First-principles data

compound; space group; case; method; remark; top zone-centre optical mode [cm⁻¹]; expt.
hexagonal InCu; P63/mmc, hexagonal; P = 5 GPa; hybrid DFT (HSE06); without LO-TO splitting; 263; -
LiYPtPb; F-43m; -; DFT (PBEsol); without LO-TO splitting; 312; -
monoclinic Mg2Zn2Se3Te; C2, monoclinic; in the Cd2Zn2Se3Te lattice; MACE-MPA-0 (machine-learned potential); without LO-TO splitting; 240; -
tetragonal LiYS2; I41/amd, tetragonal; -; DFT-LDA; without LO-TO splitting; 301; -
tetragonal Hf2PdAg; P4/mmm, tetragonal; -; hybrid DFT (HSE06); without LO-TO splitting; 137; -
rhombohedral Sc2TeS; R3m, rhombohedral; under biaxial strain of +1% in the (11-20) plane; DFT (r2SCAN); without LO-TO splitting; 327; -
orthorhombic Hf3V2In; Cmmm, orthorhombic; -; MACE-MPA-0 (machine-learned potential); without LO-TO splitting; 141; -
rhombohedral HgHfF6; R-3, rhombohedral; -; DFT (r2SCAN); "doubtful: it relaxed to a cell whose proportions differ from the given one's by over 8%; without LO-TO splitting"; 627; -
trigonal TlSbTeO6; P312, trigonal; under biaxial strain of +2% in the (0001) plane, other dimensions fixed; DFT (r2SCAN); without LO-TO splitting; 654; -
ZrTiSi2; Pmn21; -; SevenNet-l3i5 (machine-learned potential); without LO-TO splitting; 412; -
monoclinic PbO2; C2/m, monoclinic; P = 6 GPa; SevenNet-0 (machine-learned potential); without LO-TO splitting; 627; PbO2 (P42/mnm) at ambient pressure: highest zone-centre phonon = 653 cm⁻¹ (Raman)
tetragonal Li3VO4; I-42m, tetragonal; -; PET-OMat-S (machine-learned potential); without LO-TO splitting; 799; Li3VO4 (Pmn21): highest zone-centre phonon = 884 cm⁻¹ (powder, infrared absorption)